DFT-PBE run on Al3P2As (I-4m2) (remark: without LO-TO splitting) finished: highest-frequency Γ mode without LO–TO splitting = 430 1/cm
DFT (LDA) run on Sn6S5Se (P-3m1) (remark: without LO-TO splitting) finished: highest-frequency Γ mode without LO–TO splitting = 229 1/cm
MACE-MPA-0+D3(BJ) (machine-learned potential) run on Bi4O3S3 (C2) (remark: without LO-TO splitting) finished: highest-frequency Γ mode without LO–TO splitting = 391 1/cm
Tersoff (force field) run on SiGe (P3m1), under biaxial strain of +0.8% in the (0001) plane (remark: without LO-TO splitting) finished: highest-frequency Γ mode without LO–TO splitting = 499 1/cm; vs experiment: Si0.5Ge0.5 (diamond-type random alloy, Fd-3m): highest zone-centre phonon 490 cm⁻¹ (film, 300 K, Raman scattering)
DFT-r2SCAN run on Ac2ZnSn (Fm-3m), -1% biaxial strain in the (001) plane (remark: without LO-TO splitting) finished: highest-frequency Γ mode without LO–TO splitting = 113 1/cm
DFT-PBE run on Ba2ZrSnO6 (Fm-3m), pressure: 5 GPa (remark: without LO-TO splitting) finished: highest-frequency Γ mode without LO–TO splitting = 780 1/cm
MACE-MPA-0 (machine-learned potential) run on GeSi3O8 (Immm), at 2 GPa (remark: without LO-TO splitting) finished: highest-frequency Γ mode without LO–TO splitting = 905 1/cm
DFT-PBE run on Zn3SeTe2 (I-4m2) (remark: without LO-TO splitting) finished: highest-frequency Γ mode without LO–TO splitting = 200 1/cm